Calculated properties

[r2SCAN meta-GGA] Cu1 O7 P2 Zn1 in No. 1: lowest zone-centre optic mode frequency (negative when imaginary) = 76.74 cm⁻¹
[rVV10] Bi1 C1 O3 in No. 166: formation enthalpy = -1.37 eV per atom
[r2SCAN meta-GGA] Cs3 H4 K1 Pt2 in No. 115, on the lattice of KRb3Pt2H4 (remark: without LO-TO splitting): ω_max(Γ) = 2043 cm⁻¹
[r2SCAN+rVV10] B4 Y1 Zr1 in No. 191, 2 + 2 superlattice: computed band-gap energy = 0.00 eV
[r2SCAN meta-GGA] Sr2WCO6 in P-1 (remark: without LO-TO splitting): ω_max(Γ) = 798 cm⁻¹
[HSE06 hybrid DFT] Al1 Zn3 in No. 12, +2% biaxial strain in the (010) plane, other dimensions held: density of states within about 0.2 eV of the Fermi energy = 0.271 states/eV per atom, average band velocity magnitude at E_F = 14.42 10⁵ m/s, mean in-plane normal stress in the tension-positive convention = 2.839 GPa
[DFT (PBEsol)] B1 In3 N1 Sb3 in No. 160: volume = 24.6 Å^3/atom
[r2SCAN meta-GGA] Bi1 Rb1 Zn1 in No. 187: density of states within about 0.2 eV of the Fermi energy = 0.057 states/eV per atom
[DFT (PBEsol)] Co1 Mn3 in No. 47 (remark: doubtful): lattice constant a = 2.451 Å, b = 3.449 Å, c = 4.918 Å, theoretical density = 8.938 g cm⁻³, average nearest-neighbor distance ⟨d_NN⟩ = 2.443 Å
[rVV10] B2 RhAl in Pm-3m: formation enthalpy = -1.05 eV per atom [experiment: formation enthalpy -212.7 kJ/mol, or -1.102 eV/atom (powder, direct synthesis calorimetry)]
[AM05] Al1 Ca1 Nb1 O6 Sr1 in No. 216: total (electronic + ionic) dielectric constant = 122.3
[r2SCAN+D3(BJ)-ATM] Hg2 Mg1 S4 Zn1 in No. 160: harmonic mean of the directional hole effective masses = 0.319 mₑ